DFT results

Calculations on ordered FeS₀.₅Se₀.₅ [No. 21] with WC yield a calculated VBM–CBM gap of 0.0 eV.
Calculations on SrBaOsO4 [I4mm] with hybrid DFT (HSE06) yield a calculated VBM–CBM gap of 0.0 eV.
With PBE0@PBE, we obtain for CdZn3S3Se [P3m1] (+4.5% biaxial strain in the (0001) plane, other dimensions held) a calculated VBM–CBM gap of 3.0 eV.
With LAK, we obtain for Sn₃Se₄Te₂ [No. 156] a calculated VBM–CBM gap of 0.0 eV.
With DFT (LDA), we obtain for Ge2As2Te5 [P-3m1] a calculated VBM–CBM gap of 0.2 eV.
With DFT (LDA), we obtain for VS₂ [No. 186] (constrained to the SnS₂ lattice) a calculated VBM–CBM gap of 0.0 eV.
Calculations on CsAuBr₂Cl [No. 8] (at p = 0.5 GPa) with DFT (PBE) yield a calculated VBM–CBM gap of 0.6 eV.
With PBE+D3(BJ), we obtain for β-In₂Se₃ a calculated VBM–CBM gap of 0.0 eV. In the lab, it shows a band gap of 1.31 eV (β).
With PBE0, we obtain for Bi2ScAlO6 [P4/mmm] (at 6 GPa) a calculated VBM–CBM gap of 2.6 eV.
Calculations on MgCuPBr [No. 25] (constrained to the MgCuPI lattice) with DFT (PBEsol) yield a calculated VBM–CBM gap of 0.0 eV.
Calculations on ordered Ba₀.₅Ca₀.₅TiO₃ [No. 123] (-1% uniaxial strain parallel to [110]) with B3LYP yield a calculated VBM–CBM gap of 3.6 eV.
With DFT (LDA), we obtain for Li₂TaSbO₆ [No. 12] a calculated VBM–CBM gap of 3.3 eV.
With DFT (PBE), we obtain for anatase TiO2 [I41/amd] a calculated VBM–CBM gap of 2.1 eV. As measured, it has a band gap of 3.2 eV (anatase).
Calculations on PdCuSn2 [Pnnm] (on the lattice of AuCuSn2) with RPBE yield a calculated VBM–CBM gap of 0.0 eV.
With DFT (PBE), we obtain for Li2Ni3SbO8 [R-3m] (+3% biaxial strain in the (0001) plane) a calculated VBM–CBM gap of 0.0 eV.
With DFT (PBE), we obtain for a 2D sheet of NbOBrI (ε_biax = +1.5% in plane) (remark: doubtful) a calculated VBM–CBM gap of 1.0 eV.
Calculations on Co₂ZrSnH₆ [No. 38] (without spin polarization) with DFT (PBE) yield a calculated VBM–CBM gap of 0.0 eV.
With GLLB-SC, we obtain for ordered CdS₀.₅Se₀.₅ [No. 8] (sheared by +3% between the [100] and [010] axes) a calculated VBM–CBM gap of 1.7 eV.
With DFT (PBE), we obtain for MoIrCoNi [Pmmm] (+4.5% shear strain between [100] and [001]) a calculated VBM–CBM gap of 0.0 eV.
Calculations on ordered In₀.₁₂₅Ga₀.₈₇₅Se₀.₅S₀.₅ [No. 8] (+2% uniaxial strain parallel to [010]) with HSE06@PBE yield a calculated VBM–CBM gap of 1.6 eV.
Calculations on SrHfO3 [Pnma] (+3.6% biaxial strain in the (001) plane, other dimensions held) with DFT (PBEsol) yield a calculated VBM–CBM gap of 3.9 eV. As measured, SrHfO3 (Pnma) has a band gap of 6.1 eV (film, spectroscopic ellipsometry).
With HSE03, we obtain for In4AlGaN6 [Cm] a calculated VBM–CBM gap of 1.3 eV.
Calculations on CuGaS₂ [No. 122] (constrained to the CuGaSe₂ lattice) with DFT (PBE) yield a calculated VBM–CBM gap of 0.0 eV. In experiments on unstrained CuGaS2 (chalcopyrite, I-42d), the band gap is 2.43 eV (direct).
Calculations on VOTe [No. 31] with DFT (r2SCAN) yield a calculated VBM–CBM gap of 0.0 eV.
Calculations on a 2D sheet of NiV₂O₆ (ε_biax = +0.5% in plane) with DFT (PBEsol) (remark: doubtful) yield a calculated VBM–CBM gap of 0.7 eV.
With DFT (LDA), we obtain for AgSnAs [No. 131] (constrained to the AgPbAs lattice) a calculated VBM–CBM gap of 0.0 eV.
With DFT (LDA), we obtain for CaAg₂GeO₄ [No. 121] (+0.8% uniaxial strain parallel to [100]) a calculated VBM–CBM gap of 0.3 eV.
Calculations on B₃Al₂Sb₅ [No. 119] (under biaxial strain of -1% in the (001) plane) with DFT (PBE) (remark: doubtful: the gap is so narrow that the bands may be crossed or inverted) yield a calculated VBM–CBM gap of 0.1 eV.
Calculations on HfWC₂ [No. 123] (constrained to the HfTaC₂ lattice) with DFT (PBEsol) yield a calculated VBM–CBM gap of 0.0 eV.
With DFT (r2SCAN), we obtain for a 2D sheet of WAsBr (ε_biax = +2% in plane) a calculated VBM–CBM gap of 0.9 eV.
With GW (G0W0@PBE), we obtain for nordenskiöldine (CaB₂SnO₆) a calculated VBM–CBM gap of 6.0 eV.
Calculations on Y₂Al₅BN₈ [No. 156] (at p = 3 GPa) with vdW-DF-C09 yield a calculated VBM–CBM gap of 1.6 eV.